Computed values

ZnPtV2O8 in Pnnm was studied in r²SCAN+U, where its calculated band gap E_g equals 2.1 eV. As measured, AgGaO2 (R-3m) has a band gap of 2.5 eV (3-layer polytype, powder, diffuse reflectance). Within DFT-HSE06, delafossite silver gallate in R-3m is found to have a calculated band gap E_g of 2.0 eV. Bi2MgO4 in R-3m was studied in DFT-HSE06, where its calculated band gap E_g equals 2.1 eV. When BaAl2O4 (P63) is measured, the optical gap is 6.5 eV (roughly, at 10 K, by ultraviolet excitation spectroscopy, on a powder). BaAl2O4 (barium aluminum oxide) in P-31m was studied in r²SCANh, where its calculated band gap E_g equals 6.0 eV. Within DFT-r2SCAN, Li2Ni2Ga3 in Cmmm is found to have a calculated band gap E_g of 0.0 eV. SrNdAlGeO6 in R3 was studied in DFT-r2SCAN (remark: 4f levels left out), where its calculated band gap E_g equals 4.5 eV. Within DFT-HSE06, KIn2VN4 in P3_121 is found to have a calculated band gap E_g of 2.5 eV. Within DFT-HSE06, CsNd2CuSe4 in P2/m (remark: 4f levels left out) is found to have a calculated band gap E_g of 2.1 eV. Within DFT-HSE06, Cs3Pb4CuF12 in Immm is found to have a calculated band gap E_g of 3.8 eV. Within DFT-HSE06, TlY3F10 in Fm-3m is found to have a calculated band gap E_g of 7.2 eV. LiTa2O4N in Cmcm was studied in DFT-HSE06, where its calculated band gap E_g equals 3.9 eV. ZnMnMo4O8 in F-43m was studied in r²SCAN+U, where its calculated band gap E_g equals 2.4 eV. Within r²SCANh, V2Fe2RuTe in I4/mmm is found to have a calculated band gap E_g of 0.0 eV. Within DFT-HSE06, NiPt2P6 in Pbca is found to have a calculated band gap E_g of 0.4 eV. Bi2Al4O9 in Pbam was studied in G0W0 with spin-orbit coupling, where its calculated band gap E_g equals 4.7 eV. Within GW (G0W0@r²SCAN), CaSnSe2 in Imma (start: r²SCAN) is found to have a calculated band gap E_g of 0.8 eV. Within DFT-r2SCAN, Pd3Zn23 in Pm is found to have a calculated band gap E_g of 0.0 eV. Within DFT-HSE06, Sc2O2Te in C2/c is found to have a calculated band gap E_g of 1.8 eV. ordered PtSn0.5Si0.5 in P2_1/m was studied in DFT-PBEsol, where its calculated band gap E_g equals 0.0 eV. Within DFT-HSE06, AgGaOS in P21/c is found to have a calculated band gap E_g of 1.9 eV. Within DFT-HSE06, Na2HfMoO6 in P-31c is found to have a calculated band gap E_g of 4.2 eV. Within r²SCAN+D4, Sb2As2OSe2S3 in P21 is found to have a calculated band gap E_g of 2.2 eV. GaHfSe3 in R-3 was studied in G0W0 with spin-orbit coupling, where its calculated band gap E_g equals 1.3 eV. PbSnSeS in Cm was studied in DFT-HSE06, where its calculated band gap E_g equals 0.8 eV. Within DFT-HSE06, parawollastonite (monocalcium silicate) is found to have a calculated band gap E_g of 6.7 eV. Within GW (G0W0@r²SCAN), Ba2Al2S5 in C2/c (start: r²SCAN) is found to have a calculated band gap E_g of 5.2 eV. ZrSnO3 in P21/c was studied in DFT-HSE06, where its calculated band gap E_g equals 1.9 eV. Ba3HgNb2O9 in P-3m1 was studied in DFT-HSE06, where its calculated band gap E_g equals 4.1 eV. Li4P2Se6 in C2/m was studied in DFT-HSE06, where its calculated band gap E_g equals 2.7 eV. Within DFT-r2SCAN, Zn19Sn(CN2)20 in P1 is found to have a calculated band gap E_g of 3.3 eV. Within DFT-HSE06, CaSn3F12 in P1 is found to have a calculated band gap E_g of 4.7 eV. Within G0W0 with spin-orbit coupling, Hg3CrO5 in P3 is found to have a calculated band gap E_g of 3.0 eV.